* CsInF2Cl2 [P4/mmm]: PET-MAD-S 1.6 (machine-learned potential) volume 25.3 Å³/atom
* SiC [Cmmm]: SCAN+rVV10 volume 14.4 Å³/atom; vs observed: SiC (R3m): volume 10.35 Å³/atom (diffraction)
* NaLi3Be2Te4 [Cm]: HSE06 volume 23.0 Å³/atom
* ZrPd6In [P4/mmm]: PET-OMat-S (machine-learned potential) volume 16.4 Å³/atom
* KNa3Pt2H4 [P-4m2]: PBEsol volume 18.3 Å³/atom
* CdZn4SSe4 [I-4m2]: r²SCAN volume 23.2 Å³/atom
* CGe2Si2 [R3m]: r²SCAN volume 16.9 Å³/atom
* Mg6GaAl [Amm2]: OFR2 volume 20.1 Å³/atom
* HfZn7 [Fm-3m]: PET-OMat-S (machine-learned potential) volume 16.4 Å³/atom
* SnS [Pnma]: r²SCAN (remark: doubtful: it relaxed to a cell whose proportions differ from the given one's by over 8%) volume 25.6 Å³/atom; vs observed: volume 24.31 Å³/atom (diffraction)
* Rb3LuBr4Cl2 [P-1]: LDA volume 33.5 Å³/atom
* Bi2S2BrI [Pmm2]: SCAN+rVV10 volume 32.7 Å³/atom